PET-OMat-S (machine-learned potential) predicts that AgRe [Cmmm] has a formation energy per atom of 0.69 eV atom⁻¹.
DFT-PBE gives Ir₅V₃C₂ [P4/mbm] a largest local magnetic moment (spin contribution) of 0.000 μB.
MACE-MPA-0 (machine-learned potential) gives Co₃Pt₃Fe₂ [P4mm] a formation energy per atom of -0.12 eV atom⁻¹.
rSCAN gives WC-type TaAs (+3% biaxial strain in the (0001) plane, other dimensions held) an electronic DOS in a window of about ±0.2 eV centered on the Fermi energy of 0.159 states/eV per atom, an average band velocity magnitude at E_F of 3.805 10⁵ m/s, a strain energy of 33.70 meV per atom and an average in-plane stress (tensile positive) of 9.733 GPa.
PET-OMat-S (machine-learned potential) gives Sn₃Si₃CGe₅ [P3m1] a bulk modulus B of 61 GPa.
DFT-PBE gives PtPb [P63/mmc] a stiffness matrix element C33 of 200.3 GPa, a stiffness matrix element C44 of 30.62 GPa, a Voigt-Reuss-Hill Poisson ratio ν_VRH of 0.354, a speed of sound (longitudinal, polycrystalline) of 2.994 km/s, a transverse acoustic velocity v_T in polycrystalline form of 1.423 km/s and a Debye temperature from elastic constants of 167.1 K.
DFT-r2SCAN gives In₂LaN₃ [P-3m1] (remark: doubtful) an orientationally averaged effective hole mass (harmonic average) of 0.642 m_0.
DFT-r2SCAN predicts that PtIrTa₅Nb [Pmm2] has a cell length a of 5.166 Å, a b lattice parameter of 5.166 Å, a c-axis length of 5.137 Å, a ρ of 16.78 g/cm3, an average distance from each atom to its closest neighbor of 2.642 Å and a minimum first-shell distance around Ta of 2.556 Å.
DFT-PBE gives BiSr₃NaO₆ [R-3c] (+2.4% uniaxial strain along [1-100], other dimensions held) a calculated lowest direct band-gap energy E_dir of 1.884 eV.
DFT-PBEsol gives SnIn₂Ag₉ [P2/m] a ρ of 10.21 g/cm3, an average distance from each atom to its closest neighbor of 2.905 Å and an angle β between the conventional lattice vectors a and c of 108.3 degrees.
DFT-PBE gives VCrSe₄ [Imma] (at 0.5 GPa) an electronic DOS in a window of about ±0.4 eV centered on the Fermi energy of 0.678 states/eV per atom, a spin polarization near E_F of 63.58 % and a largest local magnetic moment (spin contribution) of 2.516 μB.
PBE+D3(BJ) gives WMoS4 [P-6m2] (-2.4% uniaxial strain along [11-20]) a wavenumber of the lowest-lying optical phonon at the Brillouin zone centre (negative if imaginary) of 33.32 1/cm, an average ε_∞ of 12.12 and a directionally averaged long-wavelength refractive index of 3.482.
DFT-r2SCAN gives rock-salt HfN [Fm-3m] a stiffness matrix element C44 of 130.5 GPa, a Voigt-Reuss-Hill Poisson ratio ν_VRH of 0.255, a speed of sound (longitudinal, polycrystalline) of 6.110 km/s, a transverse acoustic velocity v_T in polycrystalline form of 3.503 km/s and a Debye temperature from elastic constants of 513.7 K. Experiment gives it a C44 of 150 GPa (rock salt), a Poisson's ratio of 0.25 (cubic) and a Debye temperature of 421 K (B1, calorimetric, computed per mole of metal atoms, not per mole of all atoms, low-temperature specific heat).
HSE06@PBE predicts that rock-salt MgO has a calculated band gap of 6.24 eV. In experiments on MgO (Fm-3m), the band gap is 7.83 eV (rock salt).
PET-OMAD-S (machine-learned potential) predicts that TiSiC₂ [P6₃mc] has a bulk modulus B of 179 GPa.
DFT-PBEsol gives wurtzite GaN (+3% biaxial strain in the (0001) plane, other dimensions held) (remark: without LO-TO splitting) a highest-frequency Γ mode without LO–TO splitting of 639 1/cm. As measured, unstrained GaN (P63mc) has a highest zone-centre phonon of 692 cm⁻¹ (300 K, inelastic x-ray scattering).
LAK predicts that MoW [Cmmm] (+1.5% biaxial strain in the (010) plane) has a mean atomic volume of 16.7 Å^3/atom.
DFT-PBE gives a two-dimensional (2D) nanosheet of VHfS₄ a net magnetization of 0.17 μB per atom.
DFT-r2SCAN predicts that NbRuPb₂O₆ [P4/mmm] has a net magnetization of 0.11 μB per atom.
PBE+U gives VCa₃O₄F [I4/mcm] a formation energy per atom of -3.14 eV atom⁻¹.
MACE-MPA-0 (machine-learned potential) gives Ge2TiO6 [I4/mmm] a formation energy per atom of -1.79 eV atom⁻¹.
DFT-HSE06 predicts that sinoite (Si₂N₂O) (-1.5% biaxial strain in the (010) plane) has a calculated band gap of 6.70 eV.
PBE+U predicts that Rb3V3O8 [P-3m1] has a mean atomic volume of 16.7 Å^3/atom.
DFT-PBEsol predicts that thortveitite-type Cd₂As₂O₇ has a mean atomic volume of 13.7 Å^3/atom. Experiment gives it a volume of 13.55 Å³/atom (293 K, diffraction).
PET-OMat-S (machine-learned potential) gives NbAlCr₂S₆ [R3] (remark: without LO-TO splitting) a highest-frequency Γ mode without LO–TO splitting of 367 1/cm.
HSE06@PBE gives Cs2Sr2Cl3Br3 [P-4m2] a calculated lowest direct band-gap energy E_dir of 5.960 eV.
DFT-PBE predicts that AlInAsSb [Pmm2] (+1.5% biaxial strain in the (100) plane) has a mean atomic volume of 30.0 Å^3/atom.
PET-OMAD-S+D3(BJ) (machine-learned potential) predicts that LiNaH₂ [P4/mmm] (-2% biaxial strain in the (001) plane) has a mean atomic volume of 9.9 Å^3/atom.
GW (G0W0 from LDA) gives CsLi3S2 [P-3m1] (+2% biaxial strain in the (0001) plane, other dimensions held) a calculated lowest direct band-gap energy E_dir of 4.619 eV.
DFT (LDA) predicts that Fe3Co4Ni5 [Pmmm] has a net magnetization of 1.46 μB per atom.
DFT-PBE gives CdZnSe2 [P-4m2] a wavenumber of the lowest-lying optical phonon at the Brillouin zone centre (negative if imaginary) of 51.03 1/cm.
DFT-PBEsol predicts that TaHf₂LaO₈ [I-4] has a mean atomic volume of 12.1 Å^3/atom.